Simulation summary

ferroelectric LiTaO₃ [R3c] / TASK / calculated excess of the least direct gap over the band gap in TASK: 0.03 eV
benitoite-type BaTiSi₃O₉, gap: HSE06 / the Bethe-Salpeter equation (on r²SCAN's bands) / binding energy of the lowest singlet exciton by the Bethe-Salpeter equation: 1.683 eV / height of the first bright exciton above the lowest singlet: 0.000 meV / separation of the lowest singlet from the first that isn't dark: 0.000 meV / total oscillator strength of the first bright exciton: 0.50 per nm³ / best-polarised oscillator strength of the first bright exciton: 1.5 per nm³ / height of the lowest singlet exciton above the lowest triplet: 231.6 meV
HgIn₄P₄S [I4̄], temperature: 300 / r2SCAN meta-GGA / lattice thermal conductivity along c at 300 K by the Boltzmann equation in r2SCAN: 5.27 W/(m K)
intermetallic LiPrIn₂ [Fm3̄m] / r²SCAN+rVV10 / density: 6.27 g/cm³ / energy above competing phases: 74 meV/atom / states at Fermi level: 0.28 per eV per atom
ZrFe3 [Pm-3m] / G0W0 from PBEsol / lifetime of electrons at 2 eV by G0W0 from PBEsol: 3.6 fs / inelastic mean free path of electrons at 2 eV by G0W0 from PBEsol: 0.9 nm / inelastic mean free path of electrons at 5 eV by G0W0 from PBEsol: 0.8 nm / lifetime of holes at 2 eV by G0W0 from PBEsol: 2.2 fs / inelastic mean free path of holes at 2 eV by G0W0 from PBEsol: 0.4 nm / ratio of majority to minority electrons' paths at 2 eV by G0W0 from PBEsol: 4.5
hexagonal Pd₂Ge / r²SCAN+rVV10 / ratio of the second-greatest to the greatest of the three principal plasma energies: 0.82 / share of sunlight that a flat surface absorbs: 44 % / transmittance of daylight through a film 10 nm thick: 17 % / plasmonic quality −ε1/ε2 at 633 nm: 0.00 / reflectance at 633 nm: 53 % / contrast of the reflectance between polarisations at 633 nm: 0 points
SiS2 [Fd-3m] / r2SCAN meta-GGA / magnetic moment: 0.00 μB/atom
samarium titanium oxide (Sm₂Ti₂O₇) [Fd3̄m], (110) surface / r2SCAN meta-GGA (remark: 4f levels left out) / ionization potential: 5.81 eV
ZrGeTe [P4/nmm] / r²SCAN+D4 / calculated band gap: 0.00 eV [measured: band gap 0 eV (tetragonal ZrSiS-type (PbFCl-type), metallic, no gap)]
TiO(SO₄) [Pnma] / r2SCAN meta-GGA / formation energy: -2.21 eV/atom [measured: TiO(SO4) (phase not stated): formation enthalpy -1637 kJ/mol (298 K)]
Ga5As3Se3 [Pmm2], temperature: 300 / r2SCAN meta-GGA / lattice thermal conductivity in its best direction at 300 K by the Boltzmann equation in r2SCAN: 15.06 W/(m K) / mean lattice thermal conductivity with one isotope of each element at 300 K by the Boltzmann equation in r2SCAN: 10.44 W/(m K) / share of the heat-carrying phonons' scattering that is by four-phonon collisions at 300 K by the Boltzmann equation in r2SCAN: 13.9 % / free path beyond which half of the heat is carried at 300 K by the Boltzmann equation in r2SCAN: 102.8 nm / lattice thermal conductivity along a at 300 K by the Boltzmann equation in r2SCAN: 15.06 W/(m K) / lattice thermal conductivity along b at 300 K by the Boltzmann equation in r2SCAN: 6.38 W/(m K)
Sc₂GeTe₄ [I4̄2d], (101) surface / r²SCAN+rVV10 (remark: perhaps lowered by a distortion) / surface energy: 0.45 J/m2
CuIn2AsTe2 [Imm2] / HSE06 hybrid DFT / calculated least direct gap: 0.52 eV
wurtzite LaN [P63mc], (0001) surface / r²SCAN+rVV10 (remark: may be polar) / surface energy: 1.02 J/m2
AgIn₅Te₄S₄ [P4̄2m] / r²SCAN+rVV10 / calculated least direct gap: 0.47 eV
Zn₂PN₃ [Cmc2₁] / TASK / calculated excess of the least direct gap over the band gap in TASK: 0.72 eV
chalcopyrite LiGaTe₂ / r2SCAN meta-GGA / formation energy: -0.74 eV/atom
barium scandium oxide (BaScO₃) [Pm3̄m] / r2SCAN meta-GGA / width of the clear window above the lowest plasmon: 0.09 eV / width of the hyperbolic range of photon energy: 0.00 eV / chroma C*: 27 / lightness L*: 25 / redness a*: 26 / yellowness b*: 7
AgPtAsS₂ [Cmc2₁], (150) surface / r²SCAN+rVV10 / surface energy: 0.88 J/m2
2H-NbTe₂ / rev-vdW-DF2 / calculated band gap: 0.00 eV [measured: NbTe2 (phase not stated): band gap 0 eV (metallic, no gap)]
yttrium zirconium oxide (Y₂ZrO₅) [C2/m] / HSE06 hybrid DFT / calculated band gap: 5.20 eV
titanium zinc oxide (Ti₃Zn₂O) [P4₁32] / r²SCAN, harmonic / top of the phonon spectrum by r2SCAN: 489 cm⁻¹ / lowest phonon among the waves that double the cell (negative if imaginary) by r2SCAN: 92 cm⁻¹ / ratio of the lowest phonon gap's upper edge to its lower (1 if there is no gap) by r2SCAN: 1.35 / harmonic heat capacity per volume at 298 K by r2SCAN: 2.769 MJ/(m³·K)
yttrium gallium oxide (Y₄Ga₂O₉) [P2₁/c], compare: mixture / PBEsol against the same mixture relaxed again / energy in PBEsol above the mixture of its competing phases: 34 meV per atom
In3AlSb4 [P-43m] / r2SCAN meta-GGA / electron-phonon coupling λ with 0.05 holes per atom in r2SCAN: 0.225 / logarithmic mean energy of the phonons that couple with 0.05 holes per atom in r2SCAN: 10.1 meV / superconducting temperature by anisotropic theory with 0.05 holes per atom in r2SCAN: 0.0 K / superconducting temperature with 0.05 holes per atom in r2SCAN: 0.0 K